Within SCAN, SnCdO2 (P4mm) is found to have a direction-averaged hole mass mh (harmonic mean) of 0.704 m₀.

ordered InGa0.5Al0.5S3 (P-6m2) (pressurized to 1 GPa) was studied in HSE06@PBE, where its theoretical min. direct gap equals 1.363 eV.

Mg2TiSiO6 (R3) (under uniaxial strain of -3% in the [1-100] direction) was studied in rigid-ion Morse (force field), where its total energy per atom referenced to zero strain equals 7.721 meV per atom and its uniaxial stress σ (positive in tension) equals -8.546 GPa.

Within PET-OMat-S (machine-learned potential), ordered Sn0.5Ge0.25Si0.25 (Cm) (under uniaxial strain of +1.6% in the [100] direction) is found to have a volume per atom of 29.1 Å³ per atom.

matlockite-type BaFCl (P4/nmm) was studied in MACE-MPA-0 (machine-learned potential) (remark: without LO-TO splitting), where its maximum zone-center phonon frequency (no LO-TO splitting) equals 272 cm-1.

stannite-type Cu2ZnSnS4 (biaxial ε∥ = +1.6%, (001) plane) was studied in GGA-PBE, where its total energy per atom referenced to zero strain equals 2.409 meV per atom and its mean in-plane normal stress in the tension-positive convention equals 1.242 GPa.

Zr3VN (Cmcm) (keeping the Zr3AlN lattice) was studied in optB88-vdW, where its electronic density of states near the Fermi level (within about 0.2 eV) equals 0.833 states/eV per atom, its spin polarization around the Fermi energy equals 1.57 % and its maximum local spin moment equals 1.819 μ_B.

A sheet of BiSb3Se3Te3 was studied in r²SCAN, where its theoretical electronic band gap equals 1.09 eV.

PdNi7Ge4Si4 (Pm) (under uniaxial strain of -0.8% in the [001] direction) was studied in r²SCAN, where its first-shell Si bond distance (max.) equals 2.843 Å and its average transverse strain equals 0.271 %.

Ba2CaTeO6 (I4/m) was studied in HSE, where its theoretical electronic band gap equals 4.80 eV.

Within PET-MAD-S 1.6 (machine-learned potential), AlCu (P-6m2) (under uniaxial strain of -1% in the [1-100] direction) is found to have a volume per atom of 13.3 Å³ per atom. Measurements on unstrained AlCu (C2/m) find a volume of 14.03 Å³/atom (diffraction).

Sr2PdO3 (Immm) (under uniaxial strain of +2% in the [001] direction) was studied in GGA-PBEsol, where its total energy per atom referenced to zero strain equals 3.929 meV per atom and its uniaxial stress σ (positive in tension) equals 4.271 GPa.

Within GGA-PBE, ordered In0.5Ga0.5AlSe3 (Cm) (remark: doubtful) is found to have a direction-averaged hole mass mh (harmonic mean) of 0.714 m₀.

Within EAM (force field), Ti2CuAl2 (R3m) is found to have a volume per atom of 16.4 Å³ per atom.

CuPt-ordered GaAlAs2 (R3m) was studied in GW (G0W0 from PBE), where its theoretical min. direct gap equals 1.722 eV.

Within r²SCAN, A15 V3Si (pressurized to 8 GPa) is found to have a volume per atom of 12.4 Å³ per atom. Measurements on V3Si (Pm-3n) at ambient pressure find a volume of 13.15 Å³/atom (diffraction).